Formula; Symmetry; System; Functional; Incompressibility [GPa]; lab value
Sc4InN5; R-3m; -; SevenNet-l3i5+D3(BJ) (machine-learned potential); 199; -
MgPb; No. 166; lattice fixed to that of InPb; GGA-PBEsol; 26; -
GeO7Sc2Sn; No. 8; -; MACE-MPA-0 (machine-learned potential); 117; -
Hg2Se3Zn; No. 119; -; PET-OMat-S+D3(BJ) (machine-learned potential); 52; -
Sn4Se5S3; Cm; -; PET-MAD-S 1.6 (machine-learned potential); 42; -
GeS2Se6Sn3; No. 164; -; PET-OMat-S+D3(BJ) (machine-learned potential); 29; -
rhombohedral BaO3Ti; -; -; GGA-PBEsol; 123; bulk modulus 124 GPa (rhombohedral perovskite, 175 K, high-pressure neutron powder diffraction)
L12 Pd3Sn; No. 221; -; GGA-PBEsol; 179; -
AsIn2P; No. 115; -; PBE+D3(BJ); 59; -
GaMn6Sn; No. 187; -; MACE-MPA-0 (machine-learned potential); 71; -
ScZnInC2; P-4m2; -; PET-OMAD-S (machine-learned potential); 97; -
AlGa3In2P6; No. 156; -; SevenNet-l3i5 (machine-learned potential); 63; -